{"formula": "LiMnVO4", "sg": "Cmcm", "xc": "HSEsol", "remark": "not the ground state", "computed VBM–CBM gap [eV]": 2.4}
{"formula": "Pt6CoPdSi8", "sg": "Pm", "xc": "PBEsol", "computed VBM–CBM gap [eV]": 0.0}
{"formula": "Cs3RbBa4I12", "sg": "Pm", "xc": "HSE06@PBE", "computed VBM–CBM gap [eV]": 4.6}
{"formula": "(100)-oriented NaAuO2 surface", "sg": "C2/m", "case": "thickness t = 8.9 Å", "xc": "LDA", "computed VBM–CBM gap [eV]": 0.8}
{"formula": "HfS3", "case": "free-standing 2D crystal", "xc": "HSE06", "computed VBM–CBM gap [eV]": 2.0}
{"formula": "(100)-oriented CdSb2 surface", "sg": "Pna2_1", "case": "thickness t = 11.3 Å", "xc": "PBE", "computed VBM–CBM gap [eV]": 0.8}
{"formula": "Pb3Sn2Se5", "sg": "C2/m", "xc": "PBEsol", "computed VBM–CBM gap [eV]": 0.0}
{"formula": "WSiC2", "sg": "P3m1", "xc": "LDA", "computed VBM–CBM gap [eV]": 0.0}
{"formula": "Ba2MoWO8", "sg": "I-4", "xc": "r2SCAN", "computed VBM–CBM gap [eV]": 4.5}
{"formula": "Mg2SSe", "sg": "P-4m2", "xc": "r²SCAN+rVV10", "computed VBM–CBM gap [eV]": 3.4}
{"formula": "(100)-oriented Cu2Sb-type Fe2As surface", "case": "thickness t = 7.3 Å", "xc": "LDA", "computed VBM–CBM gap [eV]": 0.0, "measured": "bulk Fe2As (P4/nmm): band gap = 0 eV (metallic, no gap)"}
{"formula": "TiTa2NbO8", "sg": "Imm2", "case": "(010) surface, 10.3 Å film", "xc": "HSE03", "computed VBM–CBM gap [eV]": 0.0}
{"formula": "Pb2TeS", "sg": "P4/mmm", "xc": "PBE", "computed VBM–CBM gap [eV]": 0.2}
{"formula": "Ge2SSe", "sg": "P2_1/m", "case": "free-standing 2D crystal, number of layers: 1", "xc": "PBE0@PBE", "computed VBM–CBM gap [eV]": 2.4, "measured": "bulk Ge2SSe (alloy, Pnma): band gap = 1.38 eV (polarised absorption and photoreflectance)"}
{"formula": "Au3Mg2", "sg": "P-3m1", "case": "(0001) surface, 11.2 Å film", "xc": "PBEsol", "computed VBM–CBM gap [eV]": 0.0}
{"formula": "Hf2SnGeO8", "sg": "Immm", "xc": "PBE", "computed VBM–CBM gap [eV]": 1.9}